Simulation summary

Q: What does DFT-LDA give for trigonal GaY3N4 (P3m1) (pressurized to 8 GPa) (remark: doubtful)?
A: The volume is 14.4 Å³ per atom.

Q: What does GGA-PBEsol give for 2H-silicon carbide (biaxially strained by -1% in the (11-20) plane)?
A: The volume is 10.2 Å³ per atom.
In experiments on unstrained SiC (P63mc), the volume is 10.34 Å³/atom (diffraction).